compound & symmetry & system & method & result & experiment \\
\hline
CaN3Zr2 & P-3m1 & - & DFT (r2SCAN) & density 5.71 g/cm³; energy above competing phases -7 meV/atom; cohesive energy 6.47 eV/atom; states at Fermi level 0.19 per eV per atom & - \\
Na3AsO3S & R3c & - & r²SCAN+rVV10 & net magnetic moment 0.00 μB per atom & - \\
Co2Si2Sm & I4/mmm & - & DFT (r2SCAN) & density 7.23 g/cm³; energy above competing phases -82 meV/atom; states at Fermi level 0.46 per eV per atom & - \\
Sr4CuFeO8 & Cmmm & - & DFT (r2SCAN) & net magnetic moment 0.00 μB per atom & - \\
Be5CN2 & I-4m2 & - & DFT (r2SCAN) & net magnetic moment 0.00 μB per atom & - \\
NaSnN & R3m & (11-20) surface, slab: large & the study of adsorption in HSE06+D4 (starting from r²SCAN's structures) & adsorption energy of H by HSE06+D4 -1.27 eV & - \\
Hf2NbSb2 & I4/mmm & - & DFT (r2SCAN) & formation energy -0.49 eV per atom & - \\
K5Mo4SbO16 & P-1 & no spin & DFT (r2SCAN) & volume 16.6 Å³ per atom & - \\
N8Sc6W & Fm-3m & He_i & DFT (r2SCAN) & change of the cell's net moment with one He atom added 0.00 μB & - \\
Al3CuO6 & R-3 & - & DFT (r2SCAN) & volume 8.8 Å³ per atom & - \\
delta-LiV2O5 & Cmcm & - & a learned potential, on slabs that it relaxed and DFT didn't & mean surface energy of the equilibrium shape, from slabs that a learned potential relaxed and DFT didn't 0.69 J/m²; share of the equilibrium shape on its main form of face, from slabs that a learned potential relaxed and DFT didn't 31 %; flatness of the equilibrium shape, from slabs that a learned potential relaxed and DFT didn't 1.79; elongation of the equilibrium shape, from slabs that a learned potential relaxed and DFT didn't 1.11; sphericity of the equilibrium shape, from slabs that a learned potential relaxed and DFT didn't 0.89 & - \\
FeSi-type RuSi & - & - & hybrid DFT (HSE06) & theoretical band gap 0.74 eV & band gap 0.26 eV (electrical transport) \\
RbNi12CuZn9Sb2 & P4/mmm & - & DFT (r2SCAN) & net magnetic moment 0.00 μB per atom & - \\
NbP2S8 & Cmce & - & r²SCAN+rVV10 & density 2.43 g/cm³; energy above competing phases 10 meV/atom; cohesive energy 4.01 eV/atom & - \\
I3LaSe2Sn2 & Cmcm & - & DFT (r2SCAN) & shear modulus 10 GPa; Young's modulus 25 GPa & - \\
AuInTh & F-43m & elements: metals & DFT (r2SCAN) & energy of the cheapest swap of two unlike atoms 1.85 eV & - \\